{"formula": "TiCo₄Be₃", "sg": "P4/mmm", "case": "spin-orbit: if heavy", "xc": "phonons alone in r2SCAN, at 300 K", "ρph(300 K) from r2SCAN with any SOC correction [micro-ohm cm]": 9.53, "electronic mean free path ℓ at T = 300 K from r²SCAN, with any spin–orbit coupling correction included [nm]": 13.2}
{"formula": "WSe₂", "sg": "P6̄m2", "xc": "r2SCAN+rVV10", "volume [Å³/atom]": 20.7, "measured": "WSe2 (P63/mmc): volume = 20.26 Å³/atom (diffraction)"}
{"formula": "IrZn₂", "sg": "Cmcm", "xc": "r2SCAN+rVV10", "theoretical density [g/cm³]": 13.27, "E_hull (compound itself excluded from the hull) [meV per atom]": -15, "atomisation energy per atom [eV per atom]": 3.94, "total density of states (TDOS) at EF [per eV per atom]": 0.20}
{"formula": "LiCu₅Ta₂Se₈", "sg": "P4̄2m", "case": "temperature: 300", "xc": "Boltzmann equation in PET-MAD, on a structure that the potential relaxed and DFT didn't", "average κL at 300 K (MLIP, BTE) [W/mK]": 3.78, "MLIP-BTE lattice thermal conductivity κL in the best-conducting direction at 300 K [W/mK]": 4.90, "smallest eigenvalue of κ_lat (ML potential, phonon BTE, T = 300 K) [W/mK]": 1.52, "MLIP-based Boltzmann-transport lattice thermal conductivity anisotropy (highest/lowest direction) at 300 K": 3.22, "isotropic average of κl at 300 K in the absence of isotopic disorder (MLFF-based Boltzmann transport calculation) [W/mK]": 3.81, "average phonon linewidth as a percentage of frequency at 300 K from a BTE calculation with a machine learning potential (MLP) [%]": 2.37}
{"formula": "Hf₂Co₃Ni", "sg": "R3̄m", "xc": "DFT-r2SCAN", "largest atomic magnetic moment [Bohr magnetons]": 1.48, "saturation magnetisation μ_0M_s [T]": 0.46, "Fermi-level spin polarization magnitude [%]": 33, "FM stabilisation energy against the most favourable competing order [meV per magnetic atom]": 27}
{"formula": "Cs2TlInSb2", "sg": "P-1", "xc": "r2SCAN+rVV10", "volume [Å³/atom]": 38.9}
{"formula": "Pd₂CuZn₂Al", "sg": "P4/mmm", "xc": "DFT-r2SCAN", "volume [Å³/atom]": 13.5}
{"formula": "cubic K₃Bi", "sg": "Fm3̄m", "xc": "r2SCAN+rVV10", "volume [Å³/atom]": 38.7, "measured": "K3Bi (P63/mmc): volume = 45.17 Å³/atom (diffraction)"}
{"formula": "(201) NiAlSi surface", "sg": "P4/nmm", "case": "NM calculation", "xc": "DFT-r2SCAN", "WF [eV]": 4.71}
{"formula": "XeF₂", "sg": "I4/mmm", "xc": "r2SCAN+rVV10", "theoretical density [g/cm³]": 4.65, "E_hull (compound itself excluded from the hull) [meV per atom]": -22, "atomisation energy per atom [eV per atom]": 1.29, "measured": "density = 4.32 g/cm³ (tetragonal, single crystal, from unit cell, X-ray and neutron diffraction)"}
{"formula": "Y₅Ge₂Te₂", "sg": "Cmce", "xc": "r2SCAN+rVV10", "remark": "the magnetic order is undecided", "largest atomic magnetic moment [Bohr magnetons]": 0.09, "saturation magnetisation μ_0M_s [T]": 0.03, "Fermi-level spin polarization magnitude [%]": 5}
{"formula": "BiSbC3H6Te2Cl2", "sg": "Pm", "xc": "HSE06 with spin-orbit coupling", "conduction-band-edge spin splitting calculated with HSE06 [meV]": 12, "HSE06 k-linear spin-splitting coefficient at the CBM [eV Å]": 0.55, "Rashba contribution to the spin texture at the conduction band edge (HSE06) [%]": 99, "fraction of the CBM spin texture along a single axis (HSE06) [%]": 52, "overall proportion of CBM spin polarization along one axis from HSE06 [%]": 52, "valence-band-edge valley splitting calculated with HSE06 [meV]": 0.000}